formula; symmetry; system; measured; theory; remark; result
CuPt-ordered In2PAs; -; -; -; B3LYP; -; calculated lowest direct bandgap 1.046 eV
orthorhombic CsRbIn2BrCl5; Imm2, no. 44; -; -; LDA; -; formation energy per atom -1.57 eV/atom
SnPt2S2Te3Se; -; sheet, -1.2% uniaxial strain along a shortest lattice vector; -; PBE0@PBE; doubtful; ionization energy 5.99 eV
orthorhombic MnCoNi2; Pmmm, no. 47; -1% uniaxial strain along [100]; -; PBEsol; -; "a-axis lattice constant 2.437 Å; cell length b 3.523 Å; length of lattice vector c 4.937 Å; calculated density 9.060 g/cm^3; mean nearest-neighbour (NN) spacing 2.427 Å; minimum first-shell distance around Co 2.437 Å"
Ruddlesden–Popper Sr3Co2O5Cl2; -; +1.5% uniaxial strain along [110]; -; PBE+D3(BJ); -; "near-Fermi-level density of states (DOS, window half-width ≈ 0.4 eV) 0.587 states/eV per atom; spin polarization ratio near the Fermi energy -67.48 %; total energy per atom referenced to zero strain 1.455 meV per atom; σ (uniaxial, tension positive) 1.635 GPa"
orthorhombic TaTi2C3; Immm, no. 71; -; -; SCAN; -; calculated E_gap 0.00 eV
trigonal zirconium orthosilicate; P-3m1, no. 164; -; ZrSiO4 (I41/amd): volume = 10.90 Å³/atom (diffraction); SevenNet-0 (machine-learned potential); -; average volume per atom 23.0 Å³/atom
MnFePt6; P4/mmm; -; -; PBEsol; -; net magnetization 1.07 μB per atom
monoclinic Ta2NbCrV2C4; Pm, no. 6; -; -; LDA; doubtful: it includes the strain energy of another functional's geometry; formation energy per atom -0.45 eV/atom
InAlN2; P-6m2; -; -; PBEsol; -; formation energy per atom -0.41 eV/atom
W3S5Se; -; two-dimensional crystal; -; GLLB-SC; doubtful; hole effective mass (harmonic mean over directions) 0.406 m_0
monoclinic WMo3N4; P2/m, no. 10; -; -; PBE; -; bulk elastic modulus 358 GPa
GeS; -; sheet, +1% biaxial strain in its plane; -; PBE; -; lowest zone-centre optic mode frequency (negative when imaginary) 88.36 cm-1
monoclinic CoNiCuAl3; Pm, no. 6; -1.5% biaxial strain in the (010) plane; -; MACE-MPA-0 (machine-learned potential); -; average volume per atom 12.1 Å³/atom
monoclinic IrNi3Si4; Cc, no. 9; -; -; PET-OMat-S (machine-learned potential); -; bulk elastic modulus 176 GPa
GeSSe; I212121; -; -; PBE; doubtful; hole effective mass (harmonic mean over directions) 1.443 m_0
orthorhombic MnPtNi2; Pmm2, no. 25; -2.4% biaxial strain in the (010) plane; -; PW91; -; "near-Fermi-level density of states (DOS, window half-width ≈ 0.2 eV) 0.981 states/eV per atom; spin polarization ratio near the Fermi energy 4.29 %; largest atomic spin magnetic moment 3.321 Bohr magnetons"
orthorhombic niobia; Pbam, no. 55; -; Nb2O5 (phase not stated): formation enthalpy = -455.2 kcal/mol (298 K, combustion calorimetry); LDA; doubtful: it includes the strain energy of another functional's geometry; formation energy per atom -2.92 eV/atom
hexagonal WMoTe4; P-6m2, no. 187; -; -; GW (G0W0@LDA); -; calculated E_gap 0.87 eV
rhombohedral Li2BiNbO6; R-3, no. 148; -; -; PBE; -; "calculated density 5.910 g/cm^3; mean nearest-neighbour (NN) spacing 1.987 Å; a-axis lattice constant 5.266 Å; length of lattice vector c 14.45 Å; mean bond length between the Bi site and its 6 nearest neighbours 2.133 Å"
trigonal MgZn2SSe2; P3m1, no. 156; on the lattice of CdZn2SSe2; -; PBE0; -; calculated E_gap 3.29 eV
hexagonal CdIn2GeO6; P-6m2, no. 187; -; -; SevenNet-l3i5 (machine-learned potential); -; "c44 36.93 GPa; Poisson's ratio from the Hill-averaged bulk and shear moduli 0.366; vL (polycrystal) 4.809 km s⁻¹; transverse sound velocity vt of the polycrystalline aggregate 2.213 km s⁻¹; elastic Debye temperature θD 311.3 K"
trigonal zinc(II) sulfide; P3m1, no. 156; -; ZnS (8-layer polytype, P63mc): volume = 19.71 Å³/atom (diffraction); Stillinger-Weber (force field); -; average volume per atom 19.7 Å³/atom
HfTiO4; C2/m; -1.6% biaxial strain in the (001) plane; HfTiO4 (orthorhombic, Pbcn): optical gap = 3.42 eV (film, annealed, indirect allowed transition, XPS Hf:Ti 0.38:0.62, optical absorption); rev-vdW-DF2; -; calculated E_gap 2.80 eV